tetragonal Al2S2Te in I41md, No. 109 by r²SCAN0 => mean atomic volume 25.3 Å3/atom
AlInGa2O4F4 in Amm2 by PBEsol => mean atomic volume 12.1 Å3/atom
hexagonal Mg3ZnO4 in P-6m2, No. 187, at 1.5 GPa by LDA => mean atomic volume 10.6 Å3/atom
Rb2LiYBr6 elpasolite by SevenNet-l3i5 (machine-learned potential) => mean atomic volume 34.2 Å3/atom
tetragonal Li2CdTiO4 in I-4, No. 82 by PBEsol => mean atomic volume 12.1 Å3/atom
tetragonal YMoGe in P4/nmm, No. 129 by r²SCAN => mean atomic volume 19.9 Å3/atom
tetragonal CsZn4BiAs2 in P4/mmm, No. 123, uniaxial [001] strain of +1% by r²SCAN => mean atomic volume 25.5 Å3/atom
triclinic Bi3SbGe2O10 in P1, No. 1 by MACE-MPA-0 (machine-learned potential) => mean atomic volume 15.3 Å3/atom
cubic MnCo2Al in Fm-3m, No. 225, +1.6% isotropic strain within the (001) plane by HSE12s (remark: doubtful) => mean atomic volume 14.5 Å3/atom
Ta3Ge2Sn in P3m1 by PBEsol => mean atomic volume 20.6 Å3/atom
B4NAs3 in Amm2 by r²SCAN => mean atomic volume 11.7 Å3/atom
Hf3N4 in R-3m by AM05 => mean atomic volume 11.8 Å3/atom; vs measured: Hf3N4 (I-43d): volume = 10.75 Å³/atom (diffraction)
In4BP4Bi in Imm2 by HSE06 => mean atomic volume 24.4 Å3/atom
tetragonal Mg2Sc3Ag in P4/mmm, No. 123 by PET-OMat-S (machine-learned potential) => mean atomic volume 22.1 Å3/atom
tetragonal NiPt2Fe in P4/mmm, No. 123 by PET-OMat-S (machine-learned potential) => mean atomic volume 13.7 Å3/atom
tetragonal Hf2PbAs3 in P-4m2, No. 115 by LDA => mean atomic volume 19.8 Å3/atom